Computed values

HfTiTe4 (space group P2/m) / DFT (LDA) (remark: doubtful: it includes the strain energy of another functional's geometry) / ΔE (vs. P2/c phase) 0.340 meV atom⁻¹
C4H20Cl6Ir2O6 (space group #2) / HSE06+D3 / computed min. direct gap 3.780 eV
BaAu2O2 (space group #141) / MACE-MPA-0 (machine-learned potential) / cell volume per atom 19.3 Å^3/atom
GaB4AsSb4 (space group #8) / DFT-PBEsol / cell volume per atom 18.7 Å^3/atom
Sc2ZrTaN4 (space group #10) / SCAN (remark: doubtful: it includes the strain energy of another functional's geometry) / formation enthalpy -1.92 eV/atom
Mo5Ni6Al (space group #71) / BLYP / mean density of states in a window of roughly ±0.4 eV centred on E_F 0.938 states/eV per atom
Lu2SbTe (space group #227) / PET-MAD-S 1.6 (machine-learned potential) / bulk modulus B 67 GPa
LaNiO2 (space group P4/mmm), +2.4% uniaxial strain along [001] / DFT-HSE06 / mean density of states in a window of roughly ±0.2 eV centred on E_F 0.069 states/eV per atom / DOS spin polarization near E_F 71.83 % / maximum spin magnetic moment on a single atom 1.020 Bohr magnetons / strain-induced change in total energy 5.641 meV atom⁻¹ / longitudinal stress in uniaxial tension (+) or compression (−) 5.550 GPa
YLu3Cu4C4 (space group #38) / DFT-PBEsol / cell volume per atom 14.7 Å^3/atom
Cu2TiO4 (space group #227) / DFT-r2SCAN / cell volume per atom 10.5 Å^3/atom
TaTiW2 (space group #123) / TPSS / mean density of states in a window of roughly ±0.4 eV centred on E_F 1.180 states/eV per atom
zircon ScVO4 / MS2 / computed electronic band gap 2.88 eV; vs experiment: optical gap = 3.49 eV (77 K, lowest band of the luminescence excitation spectrum)